Formula & Symmetry & Case & Method & Atomic volume [Å^3/atom] & measured \\
\hline
Zr₂CN & P4/mmm, tetragonal & - & GGA-PBE & 13 & - \\
B3 AlAs & - & -0.8% biaxial strain parallel to (111) & PBE+D3 & 23 & unstrained AlAs (F-43m): volume = 22.67 Å³/atom (diffraction) \\
TaNb₂CN₂ & P-6m2, hexagonal & - & r²SCAN & 11 & - \\
Y2BiAs & P4/mmm & - & PET-OMAD-S (machine-learned potential) & 27 & - \\
ScAlN₂ & P-4m2, tetragonal & +1% biaxial strain parallel to (001) & GGA-PBEsol & 12 & - \\
ZnCdTe₂ & P-4m2, tetragonal & - & bond-order (force field) & 31 & - \\
delafossite AgRhO2 & R-3m & - & GGA-PBEsol & 12 & - \\
rutile-type RuO₂ & - & - & GGA-PBE & 11 & volume = 10.46 Å³/atom (diffraction) \\